Computed values

With r2SCAN, we obtain for tetragonal Sc₂InAlN₄ (space group P4mm) an average volume per atom of 11.1 Å³ per atom.

Calculations on tetragonal Ti₅Zn₂Al (space group I4/mmm) with PET-MAD-S 1.6 (machine-learned potential) yield an average volume per atom of 15.9 Å³ per atom.

Calculations on cubic Zr₂Pt₆B (space group Fm3̄m) with r2SCAN yield an average volume per atom of 15.7 Å³ per atom.

With HSE06, we obtain for TaNb2W4Ru (space group R-3m) an average volume per atom of 16.2 Å³ per atom.

Calculations on tetragonal ZnTaNi₂ (space group P4/mmm) with SevenNet-l3i5 (machine-learned potential) yield an average volume per atom of 13.1 Å³ per atom.

Calculations on CaNiCoC2 (space group I-4m2) with MS-PBEl yield an average volume per atom of 11.6 Å³ per atom.

Calculations on orthorhombic VFeCoPt (space group Pmmm) with PBEsol (remark: doubtful) yield an average volume per atom of 12.1 Å³ per atom.

Calculations on monoclinic Sn₄Hg₂S₃Te₃ (space group Pm) with r2SCAN yield an average volume per atom of 29.8 Å³ per atom.

Calculations on hexagonal Na₂TaVS₄ (space group P6̄m2) with HSE06 yield an average volume per atom of 16.8 Å³ per atom.

With PBEsol, we obtain for orthorhombic VW₃O₈ (space group Immm) (uniaxially strained by -2.4% along [001]) an average volume per atom of 10.6 Å³ per atom.

With r2SCAN, we obtain for In3NP2 (space group P3m1) (+1.6% biaxial strain in the (0001) plane) an average volume per atom of 22.7 Å³ per atom.

With PET-MAD-S 1.6 (machine-learned potential), we obtain for monoclinic ZnPtAg₃ (space group Cm) an average volume per atom of 16.2 Å³ per atom.

With vdW-DF3-opt1, we obtain for cubic Cs₂LiLaI₆ (space group Fm3̄m) an average volume per atom of 43.0 Å³ per atom.

With r2SCAN, we obtain for trigonal GaAl₃N₂P₂ (space group P3m1) an average volume per atom of 15.3 Å³ per atom.

Calculations on CaO6Br2 (space group C2/c) with PBEsol yield an average volume per atom of 14.9 Å³ per atom.

With EAM (force field), we obtain for Pt3Cu4 (space group R3m) (+1.5% biaxial strain in the (10-10) plane) an average volume per atom of 13.2 Å³ per atom.

Measurements on Ba2CaCu2Tl2O8 (I4/mmm) find a volume of 14.52 Å³/atom (diffraction). Calculations on tetragonal Ba₂CaCu₂Tl₂O₈ (space group I4/mmm) with SG4 yield an average volume per atom of 14.5 Å³ per atom.

Measurements on CuS2C2O6F6 (P-1) find a volume of 13.02 Å³/atom (diffraction). Calculations on triclinic CuS₂C₂O₆F₆ (space group P1̄) with rev-vdW-DF2 yield an average volume per atom of 12.6 Å³ per atom.

With PBEsol, we obtain for rhombohedral Si₂HfVN₄ (space group R3m) an average volume per atom of 9.1 Å³ per atom.

Calculations on Ge3SiC4 (space group P-6m2) (-1% uniaxial strain along [11-20]) with GFN1-xTB (tight binding) (remark: doubtful: it relaxed to a cell whose proportions differ from the given one's by over 8%) yield an average volume per atom of 18.3 Å³ per atom.

As measured, Ag3AsO4 (P-43n) at ambient pressure has a volume of 14.31 Å³/atom (diffraction). With PET-MAD-S 1.6 (machine-learned potential), we obtain for cubic Ag₃AsO₄ (space group P4̄3n) (at 2 GPa) an average volume per atom of 14.2 Å³ per atom.

Calculations on trigonal HfPt₂Se₃Te₃ (space group P31m) with rev-vdW-DF2 yield an average volume per atom of 26.5 Å³ per atom.

Calculations on monoclinic TiRh₂Al₅ (space group Cm) with SevenNet-l3i5 (machine-learned potential) yield an average volume per atom of 14.9 Å³ per atom.

With optPBE-vdW, we obtain for tetragonal YbLa₂O₄I (space group P4/mmm) an average volume per atom of 20.4 Å³ per atom.

As measured, unstrained Sb2Te3 (R-3m) has a volume of 31.24 Å³/atom (diffraction). With SCAN+rVV10, we obtain for Sb2Te3 (space group P-3m1) (+2% uniaxial strain along [1-100]) an average volume per atom of 33.6 Å³ per atom.

With r2SCAN+D3(BJ), we obtain for orthorhombic C₂H₂N₂S (space group Pnma) an average volume per atom of 14.0 Å³ per atom.

When TaCo2 (Fd-3m) is measured, the volume is 12.59 Å³/atom (diffraction). Calculations on C14 Laves phase TaCo₂ with PBEsol yield an average volume per atom of 12.2 Å³ per atom.

With MACE-MPA-0+D3(BJ) (machine-learned potential), we obtain for tetragonal MgSnO₃ (space group P4mm) an average volume per atom of 13.6 Å³ per atom.

With PBEsol, we obtain for tetragonal Co₃AgNi₄ (space group P4/mmm) an average volume per atom of 11.2 Å³ per atom.

With SCAN, we obtain for GaBN2 (space group P3m1) (-2% biaxial strain in the (0001) plane) an average volume per atom of 8.5 Å³ per atom.

Calculations on tetragonal CrZr₂NbN₄ (space group I4̄m2) (opposite spins on successive (101) layers) with PBEsol yield an average volume per atom of 10.8 Å³ per atom.

With HSE06, we obtain for monoclinic HfMnAu₆ (space group C2/m) an average volume per atom of 17.7 Å³ per atom.